## Li₂Er₈H₈S₉ (R-3m)
r2SCAN meta-GGA results
formation energy per atom: -1.75 eV atom⁻¹

## NdNiGa2 (Cmmm), (131) surface
RPBE results
RPBE adsorption energy of N: -0.46 eV

## Ir2Ga9 (Pc)
r2SCAN meta-GGA results
ρ_calc: 9.32 g/cm³
formation energy ΔE_cp relative to the most competing phases: -2 meV/atom
E_coh per atom: 3.93 eV atom⁻¹
N(E_F): 0.21 per eV per atom

## Al2SiO5 (Pnnm)
r2SCAN meta-GGA results
ρ_calc: 3.15 g/cm³
formation energy ΔE_cp relative to the most competing phases: -5 meV/atom
E_coh per atom: 6.46 eV atom⁻¹
measured: density = 3.2 g/cm³ (andalusite, approximate)

## KTiS2 (R-3m)
DFT (PBE) results
magnetic moment: 0.00 μB per atom

## Th₅O₈Te₂ (I4/mmm)
DFT (PBEsol) results
formation energy per atom: -3.43 eV atom⁻¹

## Li2SiO3 (C2221)
r2SCAN meta-GGA results
V/N: 9.7 Å3/atom
measured: Li2SiO3 (Cmc21): volume = 9.83 Å³/atom (298 K, diffraction)

## KCu₄Ge₂ (R-3m)
r2SCAN meta-GGA results
formation energy per atom: -0.02 eV atom⁻¹

## theta-TaN (P-6m2), (20-21) surface
r2SCAN+rVV10 results
surface formation energy: 3.62 J/m2

## SnS grown at 375 °C (anion share 1) with Na at a doping level of 10^19.95 cm⁻³
VASP (PBEsol with hybrid band edges) results
remark: in holes, at the solubility limit
common logarithm of the doping limit per cubic centimetre: 19.94

## Li2PtGa (F-43m)
r2SCAN+rVV10 results
V/N: 13.4 Å3/atom
measured: volume = 13.97 Å³/atom (diffraction)

## kotoite-type trimagnesium diborate
DFT (PBEsol) results
magnetic moment: 0.00 μB per atom

## mercury indium selenide (HgIn₂Se₄) (I-42m)
r2SCAN meta-GGA results
formation energy per atom: -0.60 eV atom⁻¹

## Ni₃Pt₂Be₂ (I4/mmm)
DFT (PBE) results
magnetic moment: 0.00 μB per atom

## CuBr grown at 120 °C (anion share 1) with Na at a doping level of 10^16.5 cm⁻³
HSE (33% exact exchange) defect energies in mass action results
remark: an upper limit
log10 of the number of compensating elementary charges per cm³: 12

## ⅓ Cl + ⅓ H + ⅓ I on Si(111) at −2.5% strain
DFT (PBEsol) results
remark: counted from the hydrogen-terminated face
change in surface stress: -0.221 N/m